Computed values

crystal & symmetry & system & functional & remark & result & lab value \\
\hline
monoclinic ordered Cd$_{0.75}$Hg$_{0.25}$Te & Pc & - & PBEsol & - & ΔE relative to the I-42m configuration -0.416 meV per atom & - \\
monoclinic Ba$_{2}$MgAgAl$_{4}$ intermetallic & C2/m & -1.6% uniaxial strain along [010] & HSE06 & - & theoretical band-gap energy 0.0 eV & - \\
rhombohedral C1 O1 Se1 & R3m & - & PBEsol+D3(BJ) & - & isotropic shear modulus μ (Hill approximation) 6.43 GPa; Hill-averaged Young's modulus 16.08 GPa; single-crystal elastic constant C11 15.03 GPa; single-crystal elastic constant C12 5.49 GPa; single-crystal elastic constant C13 2.55 GPa & - \\
tetragonal CuAlSe$_{2}$ (copper aluminium diselenide) & P4$_{2}$/m & - & HSE06 & - & theoretical minimum vertical band gap 4.130 eV; directionally averaged hole effective mass (harmonic mean) 0.910 m0 & CuAlSe2 (I-42d): band gap 2.74 eV (single crystal, 77 K, photoreflectance A exciton) \\
rhombohedral Fe1 Ge6 Se3 Te4 & R3m & - & rev-vdW-DF2 & - & total magnetic moment per atom 0.3 μ_B/atom & - \\
L12 FePd3 & Pm-3m & - & r²SCAN & - & total magnetic moment per atom 1.1 μ_B/atom & saturation moment per atom 1.147 μB (experimental moment per unit cell) \\
Fe3Cu4 & R3 & on the lattice of Fe3Ni4 & HSE06 & - & density of electronic states g(E) within roughly 0.2 eV on either side of the Fermi level 0.280 states/eV per atom; spin polarisation of the electronic states near the Fermi level -26.03 %; maximum local spin moment 3.118 Bohr magnetons & - \\
cubic Mn$_{8}$CoNi$_{3}$Al$_{4}$ intermetallic & P-43m & -0.8% uniaxial strain along [110] & PBEsol & doubtful & volume per atom 11 A^3/atom & - \\
rhombohedral Cl3 H4 N1 Pb1 & R3 & - & PET-MAD-S 1.6+D3(BJ) (machine-learned potential) & - & formation energy per atom -0.9 eV per atom & - \\
monoclinic ordered Hf$_{1.5}$Zr$_{0.5}$C & Pm & -1% uniaxial strain along [010] & WC & - & density of electronic states g(E) within roughly 0.2 eV on either side of the Fermi level 0.522 states/eV per atom & - \\
NbSi & P63/mmc & - & LDA & doubtful: it includes the strain energy of another functional's geometry & structural energy difference relative to the Cmmm form -14.10 meV per atom & - \\
monoclinic strontium zirconium tin oxide (Sr$_{2}$ZrSnO$_{6}$) & P2$_{1}$/c & - & PBEsol & - & m$_{e}$* 0.57 m0 & - \\